- RaNiPdSi₂ (Pbcm, #57): r2SCAN+rVV10 volume 21.7 Å³ per atom
- LuTa₇Rh₂ (P4/mmm, #123): r2SCAN meta-GGA volume 17.6 Å³ per atom
- NaZnAsO₄ (P6₃, #173): r2SCAN+rVV10 volume 13.6 Å³ per atom
- YPdPb (F-43m): r2SCAN+rVV10 volume 24.6 Å³ per atom
- KTl₂InCl₄ (I4/mmm, #139): r2SCAN+rVV10 volume 26.9 Å³ per atom
- Li₂Nb₈Rh₇Pt₂ (I4/mmm, #139): r2SCAN+rVV10 volume 15.3 Å³ per atom
- Gd₃O₄Br (P4/mmm, #123): r2SCAN meta-GGA volume 17.8 Å³ per atom
- K₃Cu₈S₆ (C2/m, #12): r2SCAN meta-GGA volume 18.3 Å³ per atom [experiment: volume 18.72 Å³/atom (diffraction)]
- ThCr2Si2-type ScCo₂Si₂: r2SCAN meta-GGA volume 13.4 Å³ per atom
- ThCuAu2 (Pmmn): r2SCAN meta-GGA volume 20.7 Å³ per atom
- LaPt₃P (P4/nmm, #129): r2SCAN meta-GGA volume 18.5 Å³ per atom
- PbSn2O6 (P42/mnm): r2SCAN+rVV10 volume 12.6 Å³ per atom